[PW91] CuIr3 (Pm-3m): V/N = 14.0 Å^3/atom
[LDA] InGaBAs3 (Imm2): V/N = 20.5 Å^3/atom
[PET-OMAD-S+D3(BJ) (machine-learned potential)] antiperovskite Sr3NSb (Pm-3m), +1.6% biaxial strain in the (111) plane: V/N = 26.4 Å^3/atom
[r2SCAN] rock salt strontium telluride (Fm-3m): V/N = 37.8 Å^3/atom
[PBE] 1T-palladium ditelluride, +1.2% (0001) biaxial strain: V/N = 26.2 Å^3/atom; vs experimental value: unstrained PdTe2 (P-3m1): volume 23.90 Å³/atom (113 K, diffraction)
[LDA] Ca4Se3O (Pm-3m): V/N = 22.0 Å^3/atom
[ADP (force field)] Cu (copper), -1.5% (001) biaxial strain: V/N = 11.7 Å^3/atom; vs experimental value: unstrained Cu (Fm-3m): volume 11.81 Å³/atom (diffraction)
[PBEsol] tetragonal lithium indium oxide, +2% (001) biaxial strain: V/N = 11.0 Å^3/atom
[MACE-MPA-0 (machine-learned potential)] rock salt strontium sulfide (Fm-3m), uniaxially strained by -0.5% along [001]: V/N = 27.7 Å^3/atom; vs experimental value: unstrained SrS (Fm-3m): volume 27.26 Å³/atom (diffraction)
[PBE] delta′-niobium nitride (P63/mmc): V/N = 10.7 Å^3/atom; vs experimental value: volume 10.55 Å³/atom (diffraction)
[LDA] Sc2InN3 (P-3m1): V/N = 11.3 Å^3/atom
[rigid-ion Morse (force field)] MgO (magnesium oxide), uniaxially strained by +0.8% along [001]: V/N = 9.6 Å^3/atom; vs experimental value: unstrained MgO (Fm-3m): volume 9.35 Å³/atom (300 K, diffraction)
[r2SCAN] B33 TiNi (Cmcm): V/N = 13.5 Å^3/atom; vs experimental value: TiNi (P21/m): volume 13.69 Å³/atom (diffraction)
[LDA] Heusler TiNi2Ga: V/N = 11.9 Å^3/atom; vs experimental value: volume 12.71 Å³/atom (diffraction)
[GFN1-xTB (tight binding)] In2AlP3 (I-4m2): V/N = 24.6 Å^3/atom
[PBE] B2 RuGa, at a pressure of 4.5 GPa: V/N = 13.7 Å^3/atom; vs experimental value: RuGa (Pm-3m) at ambient pressure: volume 13.64 Å³/atom (diffraction)
[LDA] WSi3C4 (P3m1): V/N = 10.8 Å^3/atom
[PET-OMAD-S (machine-learned potential)] rock-salt CaSe (Fm-3m): V/N = 25.3 Å^3/atom
[PET-OMat-S (machine-learned potential)] CdInAlO4 (R3m): V/N = 12.7 Å^3/atom
[PET-MAD-S 1.6 (machine-learned potential)] TiS (P-6m2): V/N = 14.9 Å^3/atom; vs experimental value: TiS (R-3m): volume 14.86 Å³/atom (diffraction)
[PBE] rock salt lanthanum arsenide (Fm-3m): V/N = 29.7 Å^3/atom; vs experimental value: volume 29.09 Å³/atom (diffraction)
[PBEsol] CaMg2P2 (P-3m1): V/N = 21.2 Å^3/atom
[optB88-vdW] Pt (platinum): V/N = 15.8 Å^3/atom; vs experimental value: volume 15.08 Å³/atom (diffraction)
[MS2] wurtzite CdS (P63mc), +0.5% biaxial strain in the (0001) plane: V/N = 25.6 Å^3/atom; vs experimental value: unstrained CdS (P63mc): volume 25.12 Å³/atom (diffraction)
[PBEsol] AlB2-type ZrB2 (P6/mmm), at 5 GPa: V/N = 9.9 Å^3/atom; vs experimental value: ZrB2 (P6/mmm) at ambient pressure: volume 10.18 Å³/atom (diffraction)
[PBEsol] AuGaO2 (R-3m): V/N = 12.0 Å^3/atom
[GFN1-xTB (tight binding)] B2NP (P-4m2): V/N = 8.9 Å^3/atom
[PET-OMAD-S (machine-learned potential)] CdZn2Se3 (I-4m2): V/N = 24.2 Å^3/atom
[r2SCAN] rock salt lead selenide (Fm-3m): V/N = 29.4 Å^3/atom; vs experimental value: volume 28.71 Å³/atom (diffraction)
[r2SCAN] B2 ScPt (Pm-3m): V/N = 17.8 Å^3/atom; vs experimental value: volume 17.45 Å³/atom (diffraction)
[LDA] WMo2 (P-3m1): V/N = 15.3 Å^3/atom
[WC] zinc blende aluminum phosphide: V/N = 20.5 Å^3/atom